Calculated properties

Measurements on unstrained SiC (β (cubic, diamond-type), F-43m) find a band gap of 2.2 eV. When 3C-silicon carbide (-0.5% (001) biaxial strain) is calculated with GW (G0W0@PBE), the theoretical band gap is 2.2 eV. When monoclinic SnHgSeTe in Pm is calculated with PET-OMat-S (machine-learned potential), the E_form is -0.2 eV per atom. We ran DFT (LDA) on tetragonal Ga3As2Bi in I-4m2 (remark: without LO-TO splitting) and found that its top zone-centre optical mode is 247 1/cm. We ran DFT-PBE on CSi2 in C2/m and found that its average DOS within approximately ±0.2 eV of the Fermi level is 0.194 states/eV per atom. When tetragonal HfMoN2F2 in P-4m2 is calculated with TPSS, the magnetic moment per atom is 0.3 μB per atom. When hexagonal TaReS2Se2 in P-6m2 is calculated with rev-vdW-DF2, the volume per atom is 19 Å^3/atom. When cubic ScTiCo4 in F-43m is calculated with SevenNet-0 (machine-learned potential), the modulus of rigidity (Hill average) is 43.28 GPa, the VRH-averaged elastic modulus E is 119.2 GPa, the C11 is 200.1 GPa, the C12 is 143.5 GPa and the C44 is 57.54 GPa. In experiments on PbF2 (Pnma), the formation enthalpy is -677 kJ/mol, or -2.339 eV/atom (298.15 K, handbook compilation of thermochemical data). When alpha-lead difluoride is calculated with DFT-r2SCAN (remark: doubtful: it includes the strain energy of another functional's geometry), the E_form is -2.6 eV per atom.